First-principles data

hybrid DFT (HSE06) run on Ba4Zn2In (space group R-3m), (10-11) surface, 9.8 Å slab finished: calculated Eg = 0.00 eV
DFT-PBEsol run on NbRu3Co2Al4 (space group P4mm), (110) surface, 4.2 Å slab finished: N(E) within ~0.2 eV of EF = 1.061 states/eV per atom, spin polarisation of the electronic states near the Fermi level = -24.68 %, highest spin magnetic moment among all atomic sites = 1.259 μB
HISS run on HfTa3 (space group P4/mmm) finished: calculated Eg = 0.00 eV
DFT-PBEsol run on Sr6Te4SSe (space group C2/m) finished: calculated Eg = 1.57 eV
r2SCAN+D3(BJ) run on TaTe2 (space group R3m), sheet, 1 layer finished: E_form = -0.28 eV per atom
r2SCAN+SOC run on Cs2BiF6 (space group P-3m1), (10-10) surface, 11.2 Å slab (remark: doubtful: the average over energy may be far from the value at the Fermi level itself, and can even change the other way) finished: N(E) within ~0.2 eV of EF = 0.561 states/eV per atom
DFT (r2SCAN) run on Sr2Ir3CuGa4 (space group P-4m2), neutral H interstitial, 30-atom cell finished: maximum host-atom displacement = 0.125 Å
DFT (r2SCAN) run on Ca3ZnAl3Sn2 (space group P-62m), (10-10) surface, 18.8 Å film finished: surface energy = 0.81 J/m^2
OFR2 run on Mg3NiIn3Ge2 (space group P-62m), (10-10) surface, 18.8 Å film finished: work function = 3.95 eV
rVV10 run on Zr2TiSe6 (space group P-31m) finished: lowest zone-center optical phonon frequency (negative if imaginary) = 60.98 1/cm
hybrid DFT (HSE06) run on Mg2Ag2In (space group P4/mbm), (100) surface, 3.8 Å film (remark: doubtful) finished: N(E) within ~0.2 eV of EF = 0.416 states/eV per atom
DFT (r2SCAN) run on MgNiIn5 (space group P4/mmm), neutral nickel-site vacancy, 28-atom simulation cell finished: mean radial shift ⟨Δr⟩ of the defect's first neighbours (negative if inward) = -0.031 Å, maximum host-atom displacement = 0.097 Å
DFT (r2SCAN) run on Mg5STe3Se (space group Cm) finished: direction-averaged hole mass mh (harmonic mean) = 0.623 m0, energy of mixing ΔE_mix (reference states: Mg5SSe4 and Mg5STe4, both in space group Imm2) = 7.057 meV atom⁻¹
HISS run on Al2SSe2 (space group Imm2), (110) surface, 10.8 Å slab finished: electron affinity (EA) = 3.77 eV
optB86b-vdW run on Fe11Co (space group P-6m2), gallium-for-iron substitution (site 1 of 6), dopant: Ga, 9.09% finished: N(E) within ~0.4 eV of EF = 1.342 states/eV per atom, spin polarisation of the electronic states near the Fermi level = 2.18 %, highest spin magnetic moment among all atomic sites = 0.825 μB
DFT-PBEsol run on HMgOF (space group Pmn21) finished: cell volume per atom = 8.7 A^3/atom [measured: HMgOF (Pnma): volume 9.10 Å³/atom (diffraction)]